cubic ThPb3 in Pm-3m by r²SCAN -> energy of formation -0.32 eV per atom
Cs2CeCl6 in P-3m1 by r2SCAN+rVV10 -> energy of formation -2.43 eV per atom [experimental value: Cs2CeCl6 (phase not stated): formation enthalpy = -1974.1 kJ/mol (298 K)]
orthorhombic PaUCo2 in Pmma by r²SCAN -> energy of formation -0.08 eV per atom
trigonal PON in P32 by r²SCAN -> energy of formation -1.26 eV per atom [experimental value: PON (alloy, I-42d): formation enthalpy = -371.7 kJ/mol (298 K, high-temperature solution calorimetry in sodium molybdate melt)]
rhombohedral Sc3H2CO in R3m by GGA-PBE -> energy of formation -1.34 eV per atom
tetragonal BaMn2P2 in I4/mmm by r²SCAN -> energy of formation -1.05 eV per atom
cubic ZnAl7 in Fm-3m by r²SCAN -> energy of formation 0.02 eV per atom
hexagonal AlB in P63/mmc by r²SCAN -> energy of formation 0.01 eV per atom
tetragonal TaPb in P4/mmm by r2SCAN+rVV10 -> energy of formation 0.13 eV per atom
triclinic ordered Cs1.75Rb0.25Te0.5S2.5 in P1 by r2SCAN+rVV10 -> energy of formation -1.03 eV per atom
hexagonal HfTi2 in P6/mmm by r²SCAN -> energy of formation -0.02 eV per atom
rhombohedral Rh3InSnTe2 in R-3m by r²SCAN -> energy of formation -0.32 eV per atom